Computed values

Task: estimate the DFT-HSE06 result for CaAgTeF in P4/nmm (ε_[001] = +1%, uniaxial) (remark: doubtful).
Answer: hole mass (harmonic mean over directions) 0.613 m_e

Task: estimate the AK13 result for molybdenum disulphide (MoS2) in P-6m2 (at a pressure of 2 GPa).
Answer: hole mass (harmonic mean over directions) 0.822 m_e and median energy of the optical transitions 4.002 eV
Measurements on MoS2 (2H, P63/mmc) at ambient pressure find a hole mass of 0.8 m_e (in the basal plane, 20 K, ARPES).

Task: estimate the DFT (LDA) result for CH7N7O4 in Pc ((001)-plane biaxial strain: +2.4%) (remark: doubtful).
Answer: hole mass (harmonic mean over directions) 4.726 m_e

Task: estimate the DFT-r2SCAN result for the rubidium zinc tin telluride Rb2ZnSnTe4 in I-42m (ε_[001] = -1.5%, uniaxial).
Answer: hole mass (harmonic mean over directions) 0.701 m_e, energy relative to the unstrained cell 1.295 meV/atom and uniaxial stress, positive in tension -0.746 GPa

Task: estimate the PBEsol+D3(BJ) result for La2PbI2 in R-3m (+1% biaxial strain in the (001) plane, other dimensions held).
Answer: hole mass (harmonic mean over directions) 0.581 m_e

Task: estimate the HSE06+D3 result for carbon tetrachloride (CCl4) in I-42m (remark: doubtful).
Answer: hole mass (harmonic mean over directions) 2.975 m_e

Task: estimate the WC result for CsRbSb2O5 in P1 (in the unit cell of CsRbBi2O5) (remark: doubtful).
Answer: hole mass (harmonic mean over directions) 3.606 m_e

Task: estimate the r2SCAN+rVV10 result for Bi2In2Se3Te3 in R3m.
Answer: hole mass (harmonic mean over directions) 0.602 m_e

Q: What does r2SCAN+D3(BJ)-ATM give for C16H6S6 in C2/c?
A: The hole mass (harmonic mean over directions) is 1.335 m_e.

Task: estimate the DFT-PBEsol result for Na2SeS in P63mc (+1.6% biaxial strain in the (10-10) plane, other dimensions held).
Answer: hole mass (harmonic mean over directions) 0.663 m_e, energy relative to the unstrained cell 1.580 meV/atom and mean in-plane stress, positive in tension 0.860 GPa

Q: What does DFT-r2SCAN give for perovskite KTO ((110)-plane biaxial strain: +0.5%) (remark: doubtful)?
A: The hole mass (harmonic mean over directions) is 1.480 m_e.

Task: estimate the rVV10 result for C6Br2N4S2 in P21/c (at a pressure of 6 GPa).
Answer: hole mass (harmonic mean over directions) 1.716 m_e

Q: What does DFT-PBEsol give for Fr2AsOF5 in I4mm (-2.4% uniaxial strain along [110], other dimensions held) (remark: doubtful)?
A: The hole mass (harmonic mean over directions) is 2.290 m_e.

Q: What does MGGAC give for Sr5SSe4 in Immm?
A: The hole mass (harmonic mean over directions) is 0.555 m_e.

Q: What does rVV10 give for C10H14O4Pt in P-1 (+1% biaxial strain in the (001) plane) (remark: doubtful)?
A: The hole mass (harmonic mean over directions) is 2.613 m_e.

Task: estimate the r2SCAN+D3(BJ) result for InAlS2Se in Cmc21.
Answer: hole mass (harmonic mean over directions) 0.840 m_e

Q: What does OFR2 give for LiH3NCl in P21?
A: The hole mass (harmonic mean over directions) is 1.751 m_e.

Task: estimate the r2SCAN+D3(BJ) result for C4H16Cl6N2Pt in Immm (at a pressure of 8 GPa) (remark: doubtful: the cell isn't fully relaxed).
Answer: hole mass (harmonic mean over directions) 3.123 m_e

Q: What does rev-vdW-DF2 give for the tin scandium selenide SnSc2Se4 in R-3m?
A: The hole mass (harmonic mean over directions) is 0.584 m_e.

Task: estimate the DFT-PBEsol result for CuAl2AsSe2 in I-4m2.
Answer: hole mass (harmonic mean over directions) 0.306 m_e

Q: What does DFT-PBEsol give for K3TaSeTe3 in Cmc21 (Cm order with 39% unlike pairs)?
A: The hole mass (harmonic mean over directions) is 0.693 m_e and the energy relative to the R3m order is 1.182 meV/atom.

Q: What does revTPSS give for the magnesium cadmium mercury sulfide MgCd2Hg2S5 in R3m (at a pressure of 6 GPa)?
A: The hole mass (harmonic mean over directions) is 0.266 m_e.

Task: estimate the DFT-PBEsol result for the lead magnesium chloride PbMg2Cl6 in P-31m (remark: doubtful).
Answer: hole mass (harmonic mean over directions) 1.279 m_e

Task: estimate the DFT-r2SCAN result for Zn2Cd2SSe3 in P-421m.
Answer: hole mass (harmonic mean over directions) 0.291 m_e and median energy of the optical transitions 5.787 eV

Task: estimate the SCAN result for Mg2Al2ZnS6 in C2/m.
Answer: hole mass (harmonic mean over directions) 0.740 m_e

Q: What does rVV10 give for C8H9NOS in P-1 (at a pressure of 1.5 GPa)?
A: The hole mass (harmonic mean over directions) is 2.382 m_e.

Task: estimate the DFT-PBEsol result for the lutetium gallium oxide LuGaO3 in Pm-3m.
Answer: hole mass (harmonic mean over directions) 0.769 m_e, shear modulus (Hill average) 104.3 GPa, Young's modulus (Hill average) 267.3 GPa, elastic constant C11 366.4 GPa and elastic constant C12 122.5 GPa

Q: What does GLLB-SC give for montroydite (HgO) in Pnma?
A: The hole mass (harmonic mean over directions) is 1.501 m_e.

Task: estimate the rVV10 result for fcc argon (remark: doubtful).
Answer: hole mass (harmonic mean over directions) 2.255 m_e

Task: estimate the r2SCAN+D3(BJ) result for C2H9N4O4As in Cc (in the unit cell of C2H9N4O4P) (remark: doubtful).
Answer: hole mass (harmonic mean over directions) 4.147 m_e

Q: What does DFT (LDA) give for C3H9ClSi in P21/m (shear strain of +3.6% between the [001] and [010] directions) (remark: doubtful)?
A: The hole mass (harmonic mean over directions) is 2.117 m_e.

Task: estimate the DFT-r2SCAN result for SnZn5SeTe5 in Cm.
Answer: hole mass (harmonic mean over directions) 0.502 m_e